Computed values

When Ta2NbSi6 (space group C222) is calculated with DFT-r2SCAN, the mean atomic volume is 14 Å3/atom.
When monoclinic K6NbO16Ta (space group C2) (-2% biaxial strain in the (001) plane) is calculated with DFT-PBE, the strain-induced change in total energy is 2.774 meV atom⁻¹ and the avg. in-plane stress (+ = tension) is -1.191 GPa.
When rhombohedral ordered Ge0.2Si0.8 (space group R-3m) is calculated with DFT-PBEsol, the B_0 is 89 GPa.
We ran PBE+D3 on tetragonal O2SnZn (space group P4mm) and found that its computed bandgap is 1.5 eV.
When monoclinic AuS2Sb (space group C2/c) is calculated with DFT-r2SCAN (remark: doubtful: it includes the strain energy of another functional's geometry), the enthalpy of formation is -0.2 eV/atom.
When rhombohedral CNbW (space group R3m) is calculated with DFT-PBEsol, the average DOS within approximately ±0.2 eV of the Fermi level is 0.590 states/eV per atom, the average Fermi velocity is 5.058 10⁵ m/s, the unscreened plasma energy averaged over polarisation directions is 5.859 eV, the free-carrier plasma energy in the ab plane is 5.986 eV, the c-axis Drude plasma frequency is 5.598 eV and the ρ × λ (directional average) is 8.078 10⁻¹⁶ Ω m².
When zinc-blende beryllium oxide is calculated with PET-OMAD-S (machine-learned potential), the G_H is 142.2 GPa, the polycrystalline Young's modulus (Hill) is 347.9 GPa, the elastic constant C11 is 329.1 GPa, the elastic constant C12 is 149.5 GPa, the elastic constant C44 is 193.6 GPa and the Poisson's ratio from the Hill-averaged bulk and shear moduli is 0.223. When BeO (P63mc) is measured, the Young's modulus is 380 GPa (ceramic, 298 K) and the Poisson's ratio is 0.201 (isotropic average of measured elastic constants). When BeO (bromellite, P63mc) is measured, the shear modulus is 162 GPa (isotropic average).
When rhombohedral ordered In0.2Al0.8Sb (space group R3m) (at 1 GPa) is calculated with DFT-r2SCAN (remark: doubtful: two programs disagree under PBEsol), the electron effective mass is 0.30 m0.
We ran HSE06@PBE on tetragonal BaO9Sn3Sr2 (space group P4/mmm) (-1.5% biaxial strain in the (001) plane) and found that its computed minimum direct band gap is 3.952 eV.
When hexagonal Br2MoN2W (space group P-6m2) is calculated with DFT-PBE, the average DOS within approximately ±0.2 eV of the Fermi level is 0.771 states/eV per atom.
We ran GW (G0W0 from PBEsol) on tetragonal titanium dioxide (space group P42/nmc) and found that its computed bandgap is 3.9 eV. In the lab, TiO2 (phase not stated) shows a band gap of 3.1 eV (approximate).
When orthorhombic Ag2Ni (space group Immm) is calculated with EAM (force field), the B_0 is 119 GPa.
We ran DFT-PBEsol on hexagonal Mg3Si2Y (space group P6/mmm) and found that its mean atomic volume is 20 Å3/atom.
When tetragonal HfO6Sr2Zr (space group P4mm) is calculated with DFT (LDA), the electron effective mass is 0.55 m0.
When Ta4HfNbC2N4 (space group P3m1) is calculated with MACE-MPA-0 (machine-learned potential), the mean atomic volume is 11 Å3/atom.
We ran PBE0@PBE on monoclinic GaInS3 (space group C2/m) (-1% biaxial strain in the (100) plane) and found that its computed bandgap is 2.4 eV. Measurements on unstrained GaInS3 (P61) find a band gap of 2.73 eV (imaging spectroscopic ellipsometry).
We ran MACE-MPA-0+D3(BJ) (machine-learned potential) on a freestanding sheet of molybdenum disulfide (+4% biaxial strain in its plane) (remark: without LO-TO splitting) and found that its maximum zone-center phonon frequency (no LO-TO splitting) is 421 cm⁻¹.
When rhombohedral AlGaMgO4 (space group R3m) is calculated with WC (remark: doubtful: it includes the strain energy of another functional's geometry), the enthalpy of formation is -2.5 eV/atom.
When tetragonal BaCaO6Zr2 (space group P4/mmm) (on the lattice of BaSrZr2O6) is calculated with DFT-PBEsol, the G_H is 76.56 GPa, the polycrystalline Young's modulus (Hill) is 197.3 GPa, the elastic constant C11 is 317.1 GPa, the elastic constant C12 is 78.77 GPa and the elastic constant C13 is 72.15 GPa.
When orthorhombic LiNa5S6 (space group Amm2) is calculated with HSE06@PBE, the computed bandgap is 1.7 eV.
We ran DFT-PBEsol on trigonal ordered AlAs0.5Sb0.5 (space group P3m1) and found that its density ρ is 3.997 g/cm3, its mean nearest-neighbor separation is 2.529 Å, its unit-cell parameter a is 4.177 Å and its avg. NN distance at the Al site (4 neighbors) is 2.569 Å.
When cubic ordered Si0.375Ge0.625 (space group P-43m) (+1% biaxial strain in the (001) plane) is calculated with PBE0@PBE, the computed minimum direct band gap is 1.571 eV.
We ran PET-OMAD-S (machine-learned potential) on orthorhombic CdPbSTe (space group Pmm2) (remark: without LO-TO splitting) and found that its maximum zone-center phonon frequency (no LO-TO splitting) is 120 cm⁻¹.
We ran MACE-MPA-0 (machine-learned potential) on CaC2-type lutetium dicarbide and found that its mean atomic volume is 13 Å3/atom.